DFT results

CsCl-type MnRh; MACE-MPA-0 (machine-learned potential); volume: 14.2 Å³/atom; vs experiment: volume 14.20 Å³/atom (diffraction)
ZrNbPd2Ga2 (space group Pm); r²SCAN; density of electronic states g(E) within roughly 0.4 eV on either side of the Fermi level: 0.521 states/eV per atom; highest phonon frequency at q = 0 for the cell used in the calculation: 251.5 cm⁻¹; ΔH_mix relative to NbPdGa (I4mm) and ZrPdGa (I4mm): 5.763 meV per atom
ScSb2S4Br (space group C2/m); PET-MAD-S 1.6 (machine-learned potential) (remark: without LO-TO splitting); highest Γ-point phonon frequency: 302 cm⁻¹
ordered PbSi0.25Ge0.75 (space group P3m1); PBEsol; ΔHf: 0.33 eV/atom
WIr2Cu (space group I4/mmm); PBEsol; volume: 13.8 Å³/atom
Pb3SnSe4 (space group R-3m); r2SCAN+SOC (remark: doubtful: the gap is so narrow that the bands may be crossed or inverted); theoretical band-gap energy: 0.06 eV
YRhTe (space group F-43m); r²SCAN; volume: 22.9 Å³/atom
TiAs (space group P63/mmc); SevenNet-l3i5 (machine-learned potential); volume: 17.5 Å³/atom
1T-PdSe2 (space group P-3m1), at 15 GPa; HSE12s; lowest optical phonon frequency at Γ (imaginary shown as negative): 110.8 cm⁻¹
TiRhPdCu (space group Pmmm); PBEsol; density of electronic states g(E) within roughly 0.2 eV on either side of the Fermi level: 0.243 states/eV per atom; average Fermi velocity: 3.428 10⁵ m/s; Voigt–Reuss–Hill shear modulus: 95.74 GPa; Young's modulus (Voigt–Reuss–Hill average): 249.4 GPa; free-carrier plasma energy averaged over all directions: 2.706 eV; orientation-averaged ρλ product: 33.63 10⁻¹⁶ Ω m²
TiNiGe (space group P-6m2); PBEsol; lowest optical phonon frequency at Γ (imaginary shown as negative): 117.0 cm⁻¹
Ga2BP3 (space group I-4m2); PBEsol; bulk modulus B: 105 GPa
CuPtSn8 (space group C222); HISS; volume: 23.5 Å³/atom
Ru3Pt (space group Pm-3m); HSEsol; density of electronic states g(E) within roughly 0.2 eV on either side of the Fermi level: 0.720 states/eV per atom; average Fermi velocity: 7.742 10⁵ m/s
Ga2Te5 (space group I4/m), +1.2% uniaxial strain along [001]; r²SCAN; average strain perpendicular to the loading direction: -0.264 %
ordered Zr0.75Ti0.25O2 (space group P-43m), +1.6% biaxial strain in the (001) plane, other dimensions held; HSEsol; theoretical band-gap energy: 4.99 eV
Nb4SiCN2 (space group Pmm2); HISS; density of electronic states g(E) within roughly 0.2 eV on either side of the Fermi level: 0.226 states/eV per atom
Mg2YAg (space group F-43m); LDA; density of electronic states g(E) within roughly 0.2 eV on either side of the Fermi level: 0.642 states/eV per atom; average Fermi velocity: 4.120 10⁵ m/s
rock-salt HfC (space group Fm-3m), +0.5% uniaxial strain along [110]; r²SCAN; density ρ: 12.62 g/cc; mean NN distance: 2.318 Å; minimum first-shell coordination distance d_min of Hf: 2.318 Å; longest center-to-vertex distance in the Hf coordination polyhedron: 2.325 Å; average strain perpendicular to the loading direction: -0.093 %; vs experiment: unstrained HfC (fcc, Fm-3m): density 12.67 g/cm³
ordered CdS0.25Se0.75 (space group Pmn21), at 6 GPa; Hartree-Fock; volume: 27.4 Å³/atom
ordered GaP0.8Sb0.2 (space group Imm2); HSE06; theoretical min. direct gap: 1.456 eV
ZrPd5Ga (space group P4/mmm); HSE06; theoretical band-gap energy: 0.00 eV
BiNbO4 (space group I41/a); LDA (remark: doubtful: it includes the strain energy of another functional's geometry); ΔHf: -2.47 eV/atom
Co2NiAl (space group P4/mmm), -3% uniaxial strain along [110]; HSE06; theoretical band-gap energy: 0.00 eV